Simulation summary

(010)-oriented monoclinic ordered In0.25Ga0.75N surface (Cm), 6.5 Å film | r2SCAN+D3(BJ) | electron affinity: 4.22 eV
(100)-oriented orthorhombic Ga3Al2AsSb4 surface (Imm2), 4.3 Å film | DFT (PBE) | electron affinity: 4.12 eV
monoclinic ZrO2 (P21/c), (001) surface, 10.6 Å film | DFT (PBEsol) | electron affinity: 3.50 eV; vs experiment: ZrO2 (phase not stated): electron affinity = 2.4 eV
GeTe, (11-20) film, about 13 Å thick | SCAN | electron affinity: 4.21 eV
Bi5SbTe9, neutral Te vacancy (site 5 of 9) in a sheet, 30-atom cell | rev-vdW-DF2 | electron affinity: 4.48 eV
ordered W0.5Mo0.5O2, two-dimensional crystal | revPBE | electron affinity: 5.32 eV
Bi2Se2Te, sheet | SCAN | electron affinity: 4.95 eV
CdSnS2 (R3m), sheet, 2 layers | PBE0@PBE (remark: doubtful) | electron affinity: 5.05 eV
(110)-oriented tetragonal Na2HF surface (P4/mmm), 7.0 Å film | DFT (PBEsol) | electron affinity: 0.70 eV
AlB3N4, sheet | DFT (PBE) | electron affinity: 1.50 eV
CdSe (cadmium selenide), (10-10)-oriented film, about 15 Å thick | hybrid DFT (HSE06) | electron affinity: 4.26 eV
monoclinic Hf2TiSnS8 (Pm), two-dimensional crystal, 2 layers | DFT (PBE) (remark: doubtful) | electron affinity: 6.07 eV
Bi2Sb2SeTe5, two-dimensional crystal | DFT (PBEsol) (remark: doubtful) | electron affinity: 4.55 eV
monoclinic ZnSeO4 (zinc selenate) (P2/c), (001)-oriented surface, 9.6 Å film | WC (remark: doubtful: the cells may differ in a second way, such as a distortion that only some of them made, so their differences needn't come from the stated change) | electron affinity: 5.52 eV
AlNbO4 (Pbcn), (010) surface, 11.3 Å film | DFT (PBEsol) | electron affinity: 4.09 eV
(10-10)-oriented wurtzite beryllium oxide surface, 14.0 Å film | DFT (PBEsol) | electron affinity: 1.35 eV; vs experiment: BeO (P63mc): electron affinity = 1.5 eV
(11-20)-oriented rhombohedral Y3In2N5 surface (R-3m), 5.2 Å film | DFT (PBE) | electron affinity: 3.45 eV
hexagonal ZnTe (zinc telluride) (P6_3mc), (10-10)-oriented surface, 11.1 Å film | DFT (LDA) | electron affinity: 3.95 eV; vs experiment: ZnTe (cubic, F-43m): electron affinity = 3.5 eV
(001)-oriented rock salt rubidium chloride surface, 6.7 Å film | MS2 | electron affinity: 0.88 eV; vs experiment: RbCl (Fm-3m): electron affinity = 0.5 eV (film, photoelectric yield with synchrotron radiation)
In2GaS3, two-dimensional crystal | SCAN (remark: doubtful) | electron affinity: 4.41 eV
Pb3SSeTe (P3m1), (11-20) surface, 4.3 Å film | DFT (LDA) | electron affinity: 3.57 eV
monoclinic GeAs (C2/m), sheet, 2 layers | r2SCAN+D3(BJ) | electron affinity: 3.84 eV
(010)-oriented orthorhombic MgPbS2 surface (Pmmn), 14.2 Å film | DFT (PBEsol) | electron affinity: 3.30 eV
trigonal ordered GaTe0.5Se0.5 (P-3m1), two-dimensional crystal, 3 layers | PBE+D3 (remark: doubtful) | electron affinity: 3.80 eV
ordered MgI1.25Br0.75, two-dimensional crystal | DFT (PBEsol) | electron affinity: 2.70 eV
PbC2O4 (P-1), sheet, 2 layers | LAK | electron affinity: 2.57 eV
rhombohedral SnSb2Te4 (R-3m), two-dimensional crystal, 1 layer | hybrid DFT (HSE06) | electron affinity: 4.20 eV
(0001)-oriented rhombohedral ScInO3 surface (R-3), 9.6 Å film | HSEsol | electron affinity: 2.97 eV
WMoSe3Te, sheet | DFT (r2SCAN) (remark: doubtful) | electron affinity: 3.92 eV
monoclinic ZrSnSSe3 (Cm), two-dimensional crystal, 1 layer | PBE+D3(BJ) | electron affinity: 5.19 eV
ordered Cd0.5Zn0.5Cl2, two-dimensional crystal | PBE+D4+U | electron affinity: 3.85 eV
In5P3As2 (I-4m2), (100) surface, 6.4 Å film | TPSS | electron affinity: 4.43 eV